EuGaGe (P63/mmc): theory against experiment

Lattice constant a
- calculated, GGA-PBEsol: 4.211 Å
- lab: 4.265 Å

Lattice constant c
- calculated, GGA-PBEsol: 17.06 Å
- lab: 18.041 Å (292 K, diffraction)

Volume
- calculated, r2SCAN meta-GGA: 23.14 Å³/atom
- calculated, GGA-PBEsol: 21.83 Å³/atom
- calculated, SevenNet-0 (machine-learned potential): 23.81 Å³/atom
- lab: 23.68 Å³/atom (292 K, diffraction)